We ran hybrid DFT (HSE06) on rock-salt cadmium oxide (under biaxial strain of -0.8% in the (001) plane) and found that its calculated band-gap energy is 0.87 eV. As measured, unstrained CdO (Fm-3m) has an optical gap of 2.5 eV (direct).
We ran DFT (PBEsol) on VAu [Pmma] and found that its bulk modulus B is 203 GPa.
When Ag<sub>2</sub>HgSiSe<sub>3</sub>Te [Cm] (under biaxial strain of +1.5% in the (001) plane) is calculated with DFT (r2SCAN) (remark: without LO-TO splitting), the top zone-centre optical mode is 392 cm-1.
We ran rVV10 on SrPbCu<sub>2</sub>O<sub>2</sub>S<sub>2</sub> [P3m1] and found that its softest optical mode frequency at q = 0 (negative if unstable) is 39.78 cm-1.
We ran mBJ on alpha-quartz GeO2 [P3121] (+6.75% shear strain between [1-100] and [11-20]) and found that its calculated band-gap energy is 5.82 eV. Measurements on unstrained GeO2 (hexagonal, quartz type, P3121) find a band gap of 6.6 eV.
When Hf<sub>3</sub>NbCN<sub>3</sub> [Pm-3m] is calculated with DFT (r2SCAN) (remark: without LO-TO splitting), the top zone-centre optical mode is 597 cm-1.
We ran HISS+SOC on Au<sub>2</sub>PtIn [I4/mmm] and found that its near-Fermi-level density of states (DOS, window half-width ≈ 0.2 eV) is 0.303 states/eV per atom and its average band velocity magnitude at E<sub>F</sub> is 11.59 10⁵ m/s.
When Sc3Ru2Rh [P-3m1] is calculated with WC, the near-Fermi-level density of states (DOS, window half-width ≈ 0.4 eV) is 0.616 states/eV per atom.
When LiTlZrF6 [P312] is calculated with PET-OMat-S (machine-learned potential), the shear modulus (VRH average) is 9.83 GPa, the E<sub>VRH</sub> is 26.03 GPa, the C11 is 44.30 GPa, the C12 is 22.06 GPa, the C13 is 15.62 GPa and the C33 is 32.22 GPa.
We ran DFT (PBEsol) on zirconia [C2/m] (lattice parameters set to SnO<sub>2</sub> values) and found that its softest optical mode frequency at q = 0 (negative if unstable) is 106.1 cm-1, its direction-averaged optical dielectric constant is 4.306 and its static refractive index n(0) averaged over directions is 2.075. Experiment gives unstrained ZrO2 (cubic, Fm-3m) a refractive index of 2.15 (single crystal, at 589 nm). Experiment gives unstrained ZrO2 (phase not stated) an electronic permittivity of 4.8 (from refractive index squared).
When half-Heusler TaRhSn is calculated with DFT (PBEsol), the V/N is 19.1 Å³/atom.
When MgPtPdSn [Pmmm] is calculated with optB88-vdW (remark: doubtful: it includes the strain energy of another functional's geometry), the E<sub>f</sub> is -0.44 eV atom⁻¹.
We ran r2SCAN+D3(BJ) on stannane [C2/c] (remark: without LO-TO splitting) and found that its top zone-centre optical mode is 1949 cm-1.
When Al<sub>2</sub>PAs [P-4m2] (under biaxial strain of -1% in the (110) plane) is calculated with hybrid DFT (HSE06), the calculated lowest direct band-gap energy E<sub>dir</sub> is 2.062 eV.
We ran M06-SX on tin arsenide [P6<sub>3</sub>/mmc] (lattice parameters set to AlAs values) and found that its calculated band-gap energy is 0.00 eV.
When SbSO [I4/mmm] is calculated with DFT (r2SCAN), the E<sub>f</sub> is -0.71 eV atom⁻¹.
When zinc gallium selenide [P-42m] is calculated with AM05 (remark: without LO-TO splitting), the top zone-centre optical mode is 267 cm-1. Measurements on ZnGa2Se4 (alloy, I-42m) find a highest zone-centre phonon of 260.4 cm⁻¹ (room-temperature Raman).
We ran RPA@r2SCAN on BaZnPH [P3m1] and found that its E<sub>f</sub> is -0.82 eV atom⁻¹.
When W2V2CN3 [Pm] (on the lattice of Nb2V2CN3) is calculated with DFT (r2SCAN), the ⟨d<sub>NN</sub>⟩ is 2.065 angstrom and the average distance from the W site to its 6 nearest neighbors is 2.188 angstrom.
We ran rSCAN on SnCdHg<sub>3</sub>S<sub>5</sub> [R3m] and found that its m<sub>e</sub>* is 0.13 m_e.
We ran PET-OMAD-S (machine-learned potential) on BaAg<sub>2</sub>Se<sub>2</sub> [I4/mmm] and found that its C44 is 17.02 GPa, its VRH Poisson's ratio is 0.324, its longitudinal sound velocity v<sub>l</sub> (polycrystalline) is 3.387 km s⁻¹, its polycrystalline transverse sound velocity is 1.729 km s⁻¹ and its Debye temperature Θ<sub>D</sub> from the average sound velocity is 200.2 K.
When Na<sub>2</sub>LiTlI<sub>4</sub> [Cmmm] (+1% biaxial strain in (010), no Poisson relaxation) is calculated with DFT (LDA), the softest optical mode frequency at q = 0 (negative if unstable) is 32.40 cm-1, the direction-averaged optical dielectric constant is 4.605 and the static refractive index n(0) averaged over directions is 2.146.
When KRbSe [F-43m] is calculated with BEEF-vdW (remark: doubtful), the directional harmonic mean hole mass ⟨1/m<sub>h</sub>*⟩⁻¹ is 2.992 m_e.
When HgAl<sub>2</sub>SeTe<sub>3</sub> [P1] is calculated with DFT (LDA), the calculated lowest direct band-gap energy E<sub>dir</sub> is 1.084 eV.
We ran r2SCAN+rVV10 on CaNiF6 [R-3] (+1.5% uniaxial strain along [1-100]) and found that its total energy per atom referenced to zero strain is 0.215 meV per atom and its uniaxial stress (tension positive) is 0.388 GPa.
When W5Mo3 [Pm] is calculated with DFT (r2SCAN), the V/N is 16.0 Å³/atom.
We ran DFT (PBEsol) on Cd<sub>3</sub>MgSTe<sub>3</sub> [R3m] (remark: doubtful) and found that its lattice thermal conductivity in the c direction at 300 K is 2.802 W/(m·K).
We ran DFT (PBEsol) on TiRhAg<sub>2</sub> [I4/mmm] (4.5 GPa) and found that its calculated band-gap energy is 0.00 eV.
We ran DSH on K2PbSe2O8 [R-3m] and found that its calculated band-gap energy is 7.17 eV.
When KNaC2N2 [C2/c] is calculated with DFT (LDA) (remark: doubtful: it relaxed to a cell whose proportions differ from the given one's by over 8%), the directional harmonic mean hole mass ⟨1/m<sub>h</sub>*⟩⁻¹ is 3.193 m_e.
When Ta<sub>6</sub>AgPd<sub>3</sub> [Amm2] is calculated with HSEsol+SOC, the calculated band-gap energy is 0.00 eV.
When ZrTiZn<sub>2</sub>Cu<sub>2</sub>In<sub>2</sub> [P-4m2] is calculated with DFT (r2SCAN), the mass density is 7.940 g/cm^3, the ⟨d<sub>NN</sub>⟩ is 2.746 angstrom, the unit-cell parameter a is 4.518 angstrom, the lattice parameter c is 6.421 angstrom and the average distance from the Zn site to its 14 nearest neighbors is 2.955 angstrom.